monoclinic HfZrSi3 (hafnium zirconium silicide) [Cc], biaxially strained by -3.6% in the (001) plane, cell otherwise fixed; DFT-r2SCAN (remark: doubtful); energy relative to the unstrained cell: 44.24 meV/atom
rock-salt GaN [Fm-3m]; DFT (LDA); theoretical smallest direct gap: 2.936 eV; vs measured: GaN (hexagonal, P63mc): band gap 3.4 eV
orthorhombic Fe-Co compound FeCo3 [Cmmm], +0.75% uniaxial deformation along [001]; BLYP; density of states within about 0.2 eV of the Fermi level: 1.072 states/eV per atom; mean Fermi velocity: 2.916 10⁵ m/s; spin polarisation near the Fermi level: -71.62 %; largest spin moment on one atom: 2.558 μB; energy relative to the unstrained cell: 0.355 meV/atom; uniaxial stress, positive in tension: 1.293 GPa
cubic ScMn2SbO6 [Fm-3m]; DFT-PBE (remark: not the ground state); energy of formation: -1.53 eV/atom
orthorhombic ZnGeO2 [Cmc21], at 4.5 GPa; HSE06@PBE (remark: doubtful: the step to a band edge, which was taken from another method's bands, may not hold here); theoretical band gap: 2.59 eV
tetragonal Ag-In-Sn compound Ag3In2Sn [P4/mmm], [100] axis strained by +2.25%, remaining dimensions unchanged; DFT-PBEsol (remark: doubtful); density of states within about 0.2 eV of the Fermi level: 0.381 states/eV per atom; energy relative to the unstrained cell: 2.946 meV/atom
triclinic MgZnO2 (magnesium zinc oxide) [P1], Cm chemical order, 58% hetero-pairs; DFT-PBE; volume: 12.3 Å³/atom
Pb3ZrTi2O9 [Pmm2], +3% biaxial strain in the (010) plane; DFT-HSE06; theoretical smallest direct gap: 3.696 eV
Cs2FCl [R-3m], -1.2% biaxial strain in the (0001) plane; SevenNet-0 (machine-learned potential); energy relative to the unstrained cell: 0.905 meV/atom; mean in-plane stress, positive in tension: -0.333 GPa
EuAs2P8 [Cmc21]; PBE+U; energy of formation: -0.21 eV/atom
HfVSi2 [Pmmm]; PET-MAD-S 1.6 (machine-learned potential); shear modulus (Hill average): 59.13 GPa; Young's modulus (Hill average): 155.1 GPa; Poisson's ratio (Hill average): 0.311; longitudinal speed of sound in a polycrystal: 5.251 km/s; transverse speed of sound in a polycrystal: 2.748 km/s; elastic Debye temperature: 369.9 K
monoclinic InBAl2As4 [Pm], -2.4% uniaxial deformation along [100]; rev-vdW-DF2; hole mass (harmonic mean over directions): 0.176 m_e
orthorhombic La-Sc compound La3Sc [Imm2]; SCAN (remark: doubtful: the average over energy may be far from the value at the Fermi level itself, and can even change the other way); density of states within about 0.2 eV of the Fermi level: 1.639 states/eV per atom
monoclinic Hf3Ta2NbC6 (hafnium tantalum niobium carbide) [C2/m], biaxially strained by +2% in the (001) plane, cell otherwise fixed; DFT-PBE; mean distance to the nearest neighbour: 2.287 Å; shortest distance from Hf to its first shell of neighbours: 2.325 Å; longest distance from Hf to its first shell of neighbours: 2.342 Å
trigonal La-Au-Mg-Sn compound La2Au2MgSn [P3m1]; DFT-PBEsol (remark: doubtful: it includes the strain energy of another functional's geometry); energy of formation: -0.67 eV/atom
Ag3Hg3Sn2 [Pmm2]; DFT-r2SCAN; density of states within about 0.2 eV of the Fermi level: 0.388 states/eV per atom
GeSi2O6 [C222], -1.5% biaxial strain in the (001) plane; DFT-PBEsol; mean electron mass: 0.66 m_e
rutile RuO2; DFT-r2SCAN; elastic constant C33: 581.4 GPa; elastic constant C44: 122.4 GPa; Poisson's ratio (Hill average): 0.335
cubic Li-Ru-Ga compound LiRuGa2 [Fm-3m]; DFT-PBEsol; volume: 13.5 Å³/atom; vs measured: volume 14.03 Å³/atom (diffraction)
monoclinic RuIr3O8 (ruthenium iridium oxide) [C2/m], +1.5% [001]/[100] shear strain; PET-MAD-S 1.6 (machine-learned potential); energy relative to the unstrained cell: 1.699 meV/atom; shear stress: 3.390 GPa
rhombohedral Sb [R-3m], +1.5% biaxial strain in the (0001) plane; DFT-PBEsol; energy relative to the unstrained cell: 4.027 meV/atom; mean in-plane stress, positive in tension: 1.434 GPa
trigonal Ag-Ga compound Ag2Ga3 [P-3m1], cell parameters taken from Ni2Ga3; DFT-PBEsol; theoretical band gap: 0.00 eV
Sn2SbVO6 [Amm2]; rev-vdW-DF2; volume: 16.0 Å³/atom
monoclinic CdMnTe2 (cadmium manganese telluride) [Cm]; rSCAN; net moment: 0.00 μB/atom
Sc2GaAlO6 [R3], -1.5% biaxial strain in the (0001) plane; MACE-MPA-0 (machine-learned potential); energy relative to the unstrained cell: 6.070 meV/atom; mean in-plane stress, positive in tension: -6.147 GPa
PbMgSeTe [R3m]; revPBE; volume: 28.8 Å³/atom
tetragonal Mn-Cu-Hg compound MnCuHg2 [P4/mmm]; DFT-PBE; volume: 17.6 Å³/atom
LiFe5O4F8 [Cmmm]; PBE+U; net moment: 0.28 μB/atom
monoclinic Ni2InSb (nickel indium antimonide) [P21], at 12 GPa; DFT-PBEsol; density of states within about 0.2 eV of the Fermi level: 0.405 states/eV per atom
Ti2CuAl [Cmmm]; DFT-PBE; volume: 15.4 Å³/atom
Zr2CN [P3m1]; RPBE; theoretical band gap: 0.00 eV
rhombohedral Na2Sn2O3 (sodium tin oxide) [R-3m]; SevenNet-0 (machine-learned potential); elastic constant C44: 6.80 GPa; Poisson's ratio (Hill average): 0.265; longitudinal speed of sound in a polycrystal: 3.385 km/s; transverse speed of sound in a polycrystal: 1.914 km/s; elastic Debye temperature: 239.3 K